In the lab, LaCoSi (P4/nmm) shows a work function of 2.7 eV. Calculations on a (210)-oriented surface of cubic LaCoSi in P213, cubic (spin-unpolarized) with r²SCAN yield a work function φ of 3.36 eV.